compound & symmetry & case & functional & remark & calculated E$_{g}$^dir [eV] & experiment \\
\hline
MgTe & R3m & - & r2SCAN0 & doubtful: the k-mesh, or the interpolation on it, may be too coarse & 4.258 & MgTe (F-43m): band gap = 3.6 eV \\
CoBr3 & C2/m & - & LDA & - & 0.708 & - \\
Zn$_{2}$OS & I$\bar{4}$2d & - & BEEF-vdW & - & 1.217 & - \\
BaB$_{2}$GeO$_{6}$ & R$\bar{3}$ & uniaxial [0001] strain of -0.75% & DD-RSH-CAM & - & 8.802 & - \\
Ga2O3 & Pbcn & -2% uniaxial strain along [001] & GW (G0W0@r2SCAN) & - & 4.790 & unstrained Ga2O3 (β, C2/m): smallest direct gap = 4.9 eV (ARPES) \\
Al$_{4}$InSbAs$_{4}$ & R3m & - & HISS & - & 1.691 & - \\
Sc$_{2}$SrSe$_{4}$ & Fd$\bar{3}$m & keeping the SrLu$_{2}$Se$_{4}$ lattice & PBEsol & - & 1.641 & - \\
HfLiCsF$_{6}$ & P312 & - & DSH & - & 13.17 & - \\
CdPb3S2Se2 & Pmm2 & on the lattice of MgPb3S2Se2 & SCAN & doubtful: the gap is so narrow that the bands may be crossed or inverted & 0.411 & - \\
Pb4MgS3Se2 & I4mm & on the lattice of Pb4CdS3Se2 & r2SCAN & - & 1.059 & - \\
Zn$_{3}$CaO$_{4}$ & R$\bar{3}$m & - & HLE16 & - & 3.228 & - \\
yavapaiite-type BaGeP2O8 & C2/m & - & HISS+SOC & - & 8.046 & - \\
ordered Sn$_{0.25}$Ge$_{0.75}$S$_{2}$ & C2/m & keeping the SnPt$_{3}$S$_{8}$ lattice & HSE06+D3(BJ) & - & 0.614 & - \\
baddeleyite-type TaNO & - & under biaxial strain of +1% in the (001) plane & HSE06 & - & 3.294 & unstrained TaNO (P21/c): smallest direct gap = 2.67 eV (powder, optical) \\
YCsSe$_{2}$ & R3m & - & LDA & - & 2.131 & - \\
ScAcTeO$_{6}$ & P312 & - & revTPSS & - & 3.130 & - \\
Lu$_{4}$N$_{2}$O$_{3}$ & C2/m & - & DD-RSH-CAM & - & 4.050 & - \\
NiSrF$_{6}$ & R$\bar{3}$m & - & r2SCANh & - & 3.469 & - \\
LuTaN2O & Ima2 & - & SG4 & - & 1.417 & - \\
GaAcCaO$_{4}$ & I4mm & - & HSE06 & - & 5.144 & - \\
B$_{4}$P$_{2}$AsSb & Pmm2 & - & DD-r2SCANH & - & 1.447 & - \\
ordered Ba$_{0.5}$Sr$_{0.5}$Te & P4/mmm & uniaxial [001] strain of -1% & LDA & - & 1.511 & - \\
Bi$_{2}$ScS$_{4}$Br & C2/m & - & BEEF-vdW & - & 2.175 & - \\
Ga$_{5}$InP$_{5}$Sb & P3m1 & keeping the InGa$_{5}$As$_{5}$Sb lattice & HISS & - & 0.507 & - \\